Simulation summary

Calculations on an AlGaO3(0001) slab in R-3 (4.5 Å slab) with WC yield a theoretical minimum direct band gap of 2.820 eV. In the lab, AlGaO3 (alloy, R-3c) shows a band gap of 6.45 eV (film, XPS energy-loss onset).
Calculations on the (010) surface of IrCu3Al5 in Imm2 (6.5 Å film) with PBE (remark: doubtful: the k-mesh, or the interpolation on it, may be too coarse) yield a density of states within about 0.2 eV of the Fermi energy of 0.335 states/eV per atom.
With r²SCAN, we obtain for Sn2TiSiO8 in P3m1 (remark: doubtful: the cell and its end members may not have kept one structure) an energy of mixing ΔE_mix (reference states: TiSi3O8 and TiSn3O8, both in space group P3m1) of 9.812 meV/atom.
With r2SCAN+rVV10, we obtain for a P dopant on a N site (site 6 of 6) in Ta3ZrHf2N6 in P3m1 (1/24 substitution) a substitution energy of 3.90 eV.
Calculations on the neutral Zr vacancy in cubic ZrN (supercell of 32 atoms) with r²SCAN yield a density of states within about 0.4 eV of the Fermi energy of 0.313 states/eV per atom.
Calculations on Fe substituting for Ge in MgGeN2 in P3m1 (under +2% of biaxial strain in the (0001) plane (on the ordered crystal's own axes), 1 in 9) with PBE yield a total spin moment ms of the cell of 4 μB and a largest single-site spin moment (m_max) of 3.084 μB.
With PBEsol, we obtain for NbW2CN2 in P-6m2 (under -2.4% of biaxial strain in the (0001) plane (on the ordered crystal's own axes)) a cell parameter a of 2.829 Å and a c lattice constant of 8.618 Å.
With PBE+D3(BJ), we obtain for V substituting for Mo in WMoSSe3 in P3m1 (1 in 4) a cell parameter a of 3.255 Å, a c lattice constant of 12.42 Å, a mean dopant–neighbour distance over the 6 closest atoms of 2.419 Å and a relative change in volume per atom of -0.837 %.
Calculations on a Nb dopant on a Hf site (site 2 of 2) in ZrHf2S3Se3 in P3m1 (12.5% Nb-doped) with r2SCAN+D3(BJ) yield a cell parameter a of 3.683 Å, a c lattice constant of 18.06 Å, a mean dopant–neighbour distance over the 6 closest atoms of 2.572 Å and a relative change in volume per atom of -0.867 %.
Calculations on PdCuAgCo in P3m1 with MS2 yield a density of states within about 0.4 eV of the Fermi energy of 0.494 states/eV per atom, a near-EF spin polarization of -38.12 % and a largest single-site spin moment (m_max) of 1.981 μB.
With PBE, we obtain for a B1 CdS(001) slab (13.5 Å slab) (remark: doubtful) an electron work function of 5.03 eV. In experiments on CdS (P63mc), the work function is 4.7 eV.
With PBE, we obtain for a ZrNF(110) slab in F-43m (7.3 Å slab) an ionization potential of 5.21 eV.
Calculations on ordered In0.5Ga0.5Se in P6_3mc with PBE+D3(BJ) yield an effective mass of electrons of 0.08 m_e.
With WC, we obtain for the (001) surface of Fe3Ni2 in C2/m (16.5 Å film) a total magnetic moment per atom of 1.88 μB/atom.
With LDA, we obtain for chalcopyrite CuInSe2 in I-42d an average volume per atom of 23.6 Å³/atom. In the lab, it shows a volume of 24.30 Å³/atom (293 K, diffraction).
Calculations on a C dopant on a N site (next to 6 Al) in ordered Al0.75In0.25N in Pm-3m (12.5% C-doped) with PBE (remark: doubtful: the moment doesn't fit the electron count, so bands are partly filled on this k-mesh) yield a total spin moment ms of the cell of 0.728 μB and a largest single-site spin moment (m_max) of 0.157 μB.